First-principles data

compound	symmetry	system	functional	remark	result	experiment
SrLi2Pt	Cmcm	-	v2-sregTM	-	electronic DOS in a window of about ±0.2 eV centered on the Fermi energy 0.312 states/eV per atom	-
Ag4Au5Mn	P2/m	-	optB88-vdW	not the ground state	magnetic moment per atom 0.4 Bohr magnetons per atom	-
Gd2Au2In	P4/mbm	-	HSE06	-	enthalpy of formation -0.8 eV/atom	-
tetragonal BiOBr	P4/nmm	-	r²SCAN+rVV10	-	electron effective mass 0.37 mₑ	-
C8H9NOS	P-1	-	r²SCAN+D3(BJ)	doubtful	hole effective mass (harmonic mean over directions) 3.191 mₑ	-
Ba3As2Sb	P-62m	-	PBEsol	-	arithmetic mean of the Voigt and Reuss shear moduli 15.14 GPa; E_VRH 39.67 GPa; C11 55.14 GPa; C12 30.55 GPa; C13 23.55 GPa; C33 49.29 GPa	-
Cd3Mg4SSe6	Cm	-	HSE06	-	computed band gap 2.6 eV	-
Ni2Cu4Al	R3m	-0.8% biaxial strain in the (0001) plane	HSE03	-	magnetic moment per atom 0.2 Bohr magnetons per atom	-
GaSbO4	P2/c	-	SCAN+rVV10	-	median optical transition energy 9.950 eV	-
ZrHfCu	P4/nmm	-	MS-PBEl	doubtful: it includes the strain energy of another functional's geometry	enthalpy of formation -0.2 eV/atom	-
ScInTe3	Cmc21	-	HSE06+D3	-	lattice parameter a 4.290 Å; unit-cell parameter b 22.05 Å; unit-cell parameter c 7.050 Å; theoretical density 5.404 g/cm³; average nearest-neighbor distance 2.801 Å; min. Te–1NN distance 2.736 Å	-
Co2C	Pnnm	-1.6% strain applied along the [001] axis	r2SCAN	-	lattice parameter a 4.348 Å; unit-cell parameter b 4.347 Å; unit-cell parameter c 2.814 Å; theoretical density 8.110 g/cm³; average nearest-neighbor distance 1.877 Å; min. C–1NN distance 1.877 Å	Co2C (Pnnm): a = 4.371, b = 4.447, c = 2.897 Å (diffraction, on the paper's own axes); unstrained Co2C (Pnnm): density = 7.67 g/cm³ (X-ray density)